First-principles data

r²SCAN+rVV10 run on Mg3Sc (space group Pm-3m) finished: c44 = 48.85 GPa, Voigt-Reuss-Hill Poisson ratio ν_VRH = 0.354
GGA-PBE run on hexagonal Cl₃CsMg, -0.5% biaxial strain in the (0001) plane finished: (0001) out-of-plane strain = 0.084 %
GGA-PBEsol run on In₂N₄ScY (space group Pm, No. 6), +1.5% biaxial strain in the (001) plane finished: direction-averaged hole mass m_h (harmonic mean) = 0.668 m₀, strain energy per atom = 6.610 meV/atom, average in-plane stress (tensile positive) = 5.633 GPa
HSE06@PBE run on O₄TaY (space group I4̄m2, No. 119), +1.6% biaxial strain in the (001) plane finished: calculated smallest valence-to-conduction band gap at the same k-point = 4.800 eV [observed: unstrained O4TaY (C2/c): band gap 5.0 eV (transmittance)]
revPBE run on HgCdSSe (space group Pmm2) finished: softest optical mode frequency at q = 0 (negative if unstable) = 29.13 1/cm
r²SCAN run on Cu₂Sn₂Th (space group P4/nmm, No. 129) finished: heat of formation = -0.37 eV/atom
GGA-PBEsol run on calcite-type BCrO₃, no spin finished: V/N = 8.2 Å3/atom [observed: BCrO3 (R-3c): volume 8.59 Å³/atom (diffraction)]
PBE+U run on Ag₃CoCr₃O₈ (space group C2/m, No. 12) finished: calculated E_g sampled on the k-grid (possibly larger than the full-zone gap, set to 0 when less than 0.1 eV) = 0.66 eV
MACE-MPA-0 (machine-learned potential) run on Co₃Ge₂SiTi₃ (space group P6̄, No. 174), +1.5% biaxial strain in the (10-10) plane, other dimensions held finished: strain energy per atom = 7.395 meV/atom, average in-plane stress (tensile positive) = 5.595 GPa
GGA-PBEsol run on Na2NiAlF7 (space group Imma) finished: longest Ni–neighbour distance in the first coordination sphere = 1.980 angstrom
PET-OMAD-S (machine-learned potential) run on ThCr2Si2-type As₂LaPd₂, +2% biaxial strain in the (001) plane (remark: without LO-TO splitting) finished: ω_max(Γ) = 233 1/cm
GGA-PBE run on AgCd₂FeTe₄ (space group Cm, No. 8), +2% biaxial strain in the (001) plane finished: V/N = 33.4 Å3/atom
GGA-PBE run on Co3RuSiGe (space group Pm) finished: average DOS within approximately ±0.4 eV of the Fermi level = 1.033 states/eV per atom, spin polarization near the Fermi level = -8.78 %, maximum atom-resolved spin moment = 0.634 Bohr magnetons
DFT-LDA run on Ir3NiSi4 (space group R3), on the lattice of Co3NiSi4 finished: average DOS within approximately ±0.2 eV of the Fermi level = 0.241 states/eV per atom
BLYP+D3 run on Zn5C2Te (space group P-62m), -3% biaxial strain in the (0001) plane finished: strain energy per atom = 18.10 meV/atom, average in-plane stress (tensile positive) = -6.017 GPa
MACE-MPA-0+D3(BJ) (machine-learned potential) run on Li₂O₆SnTe (space group R3, No. 146) finished: softest optical mode frequency at q = 0 (negative if unstable) = 180.9 1/cm
PET-OMAD-S (machine-learned potential) run on ordered GaP₀.₂As₀.₄Sb₀.₄ (space group R3m, No. 160) finished: softest optical mode frequency at q = 0 (negative if unstable) = 35.68 1/cm
PET-MAD-S 1.6 (machine-learned potential) run on zinc blende BiGa, -3% biaxial strain in the (110) plane, other dimensions held (remark: without LO-TO splitting) finished: ω_max(Γ) = 205 1/cm
HSE run on FeO₄P-II, spins ferromagnetic finished: calculated band gap E_g = 2.45 eV
PBE+U run on pyrochlore Lu₂Mn₂O₇ finished: heat of formation = -2.94 eV/atom
GGA-PBEsol run on MoN₂Zr (space group P3̄m1, No. 164), +1.5% biaxial strain in the (11-20) plane finished: lattice parameter a = 2.961 angstrom, c = 5.894 angstrom, density ρ = 8.090 g/cm3, mean nearest-neighbour distance = 2.219 angstrom, shortest Mo–neighbor distance in the first coordination shell = 2.190 angstrom, longest Mo–neighbour distance in the first coordination sphere = 2.195 angstrom
GGA-PBE run on PbTiO3 (space group Amm2) finished: V/N = 13.1 Å3/atom [observed: PbTiO3 (P4mm): volume 12.68 Å³/atom (298 K, diffraction)]
r²SCAN run on BaCaHf2O6 (space group P4/mmm) (remark: doubtful: it includes the strain energy of another functional's geometry) finished: heat of formation = -3.66 eV/atom
GGA-PBE run on CaF₂ (space group Fm3̄m, No. 225) finished: static dielectric constant ε_0 = 8.5 [observed: static permittivity 6.7 (fluorite, at 640 kHz)]